DFT results

## orthorhombic InZn2Ge2As5 (C2221)
r²SCAN+rVV10 with independent particles and HSE06's gap, at long wavelengths results
zero-frequency birefringence at the independent-particle level: 0.030
static refractive index in the independent-particle approximation: 3.49

## hexagonal Sc2SbTe (P63/mmc)
r²SCAN+rVV10 results
ρ_calc: 5.58 g/cc
E_hull (compound itself excluded from the hull): -15 meV per atom
cohesive energy (E_coh): 4.72 eV per atom
density of states at the Fermi level: 0.61 per eV per atom

## O3-type CoNaO2
hybrid DFT (HSE06) results
calculated smallest valence-to-conduction band separation at the same k-point: 4.23 eV

## CaMn2Pt3 (P6/mmm)
DFT (r2SCAN) results
magnetic moment per atom: 0.00 μ_B/atom

## tetragonal ReV2LiO9 (P4/n)
r²SCAN, of the electrons alone, at long wavelengths results
n: 1.983
refractive index anisotropy (Δn): 0.337

## monoclinic LiGe2SbTe4 (Cm), temperature: 300
PET-OMAD, anharmonic (SCPH) (on a structure that the potential relaxed and DFT didn't) results
minimum static SCPH frequency in the supercell at 300 K with a machine-learning interatomic potential: 20 cm-1
lowest cell-doubling ω_static (SCPH, 300 K, MLIP): 29 cm-1
lowest static optical phonon frequency at Γ, if that mode is polar (SCPH, ML potential, 300 K): 37 cm-1
anharmonicity metric σA (MLFF-based SCPH, T = 300 K): 0.38
vibrational free energy at 300 K from SCPH with a machine-learned potential: -58.4 meV per atom
dynamical stabilization temperature (SCPH, machine-learned potential): 0.0 K

## orthorhombic Sn3SrBa3Si (Imm2)
DFT (r2SCAN) results
mean atomic volume: 36.7 Å3/atom

## trigonal CeK2Br6 (P-31m)
r²SCAN+rVV10 results
ρ_calc: 3.39 g/cc
E_hull (compound itself excluded from the hull): 59 meV per atom
cohesive energy (E_coh): 3.52 eV per atom

## tetragonal SrBaSi4 (I-4m2)
DFT (r2SCAN) results
formation energy from the elements: -0.39 eV per atom

## Ba2Ge3Te (Cmcm)
r²SCAN+rVV10 results
current spin polarization P (majority minus minority): 0.0 %
rms Fermi velocity: 8.81 10⁵ m/s
minimum plasma frequency over all directions: 0.44 eV
ρλ figure of merit: 31.3 10⁻¹⁶ Ω m²
ρλ figure of merit along the optimum axis: 12.7 10⁻¹⁶ Ω m²
highest ρλ among the transport axes: 888.4 10⁻¹⁶ Ω m²

## SbTeI (C2/m)
r²SCAN+D4 results
mean atomic volume: 36.3 Å3/atom
experimental value: volume 34.63 Å³/atom (diffraction)

## delta-AlLiO2
DFT (r2SCAN) results
formation energy from the elements: -2.92 eV per atom
experimental value: AlLiO2 (P41212): formation enthalpy -1188 kJ/mol (298.15 K, isoperibol solution calorimetry)

## monoclinic Al2LiSe3Br (Cm)
DFT-PBEsol results
ρ_calc: 3.55 g/cc

## Zn(SeCN)2 (P41212)
DFT (r2SCAN) results
ρ_calc: 2.73 g/cc
E_hull (compound itself excluded from the hull): 371 meV per atom
cohesive energy (E_coh): 4.35 eV per atom

## ScRuGe (P-62m)
isotropic Eliashberg theory in PBEsol results
superconducting critical temperature Tc from the isotropic Eliashberg equations: 0.0 K

## Ba2TaNb4O9 (P4/mmm)
PBEsol, quasi-harmonic to first order results
mean linear CTE (300–1000 K, PBEsol): 7.5 ppm/°C
average linear thermal expansion coefficient at 300 K (PBEsol): 6.5 ppm/°C
Grüneisen γ (PBEsol, 300 K): 1.46
(∂P/∂T)_V at 300 K from PBEsol: 3.70 MPa/K

## Rb6(TeO3)TeF2 (R3m)
hybrid DFT (HSE06) results
calculated smallest valence-to-conduction band separation at the same k-point: 3.20 eV

## orthorhombic K2TeI2Cl4 (Pnnm)
r²SCAN+rVV10 with independent particles and HSE06's gap, at long wavelengths results
zero-frequency birefringence at the independent-particle level: 0.363
static refractive index in the independent-particle approximation: 2.13

## perovskite ScHoO3(1 1 2)
DFT (r2SCAN) results
remark: 4f levels left out
ionization potential (IP): 6.46 eV

## Hf5Al4 (P63/mcm)
DFT (r2SCAN) results
remark: the magnetic order is undecided
magnetic moment per atom: 0.00 μ_B/atom

## hexagonal IrTc3Hf2 (P63/mmc)
DFT (r2SCAN) results
flat-surface absorptance averaged over the solar spectrum: 37 %
quasi-static Q_LSPR (−ε1/ε2) at 450 nm: 0.16
reflectance at 450 nm: 59 %
reflectance contrast between polarisations at 450 nm: 10 points

## ThPtGa (P-62m)
DFT (r2SCAN) results
calculated bandgap: 0.00 eV

## tetragonal AlK2HF4 (P4/mmm)
hybrid DFT (HSE06) results
calculated bandgap: 7.44 eV

## trigonal ZnPbTe2 (P3m1)
DFT (r2SCAN) results
ρ_calc: 6.69 g/cc
E_hull (compound itself excluded from the hull): 68 meV per atom
cohesive energy (E_coh): 2.68 eV per atom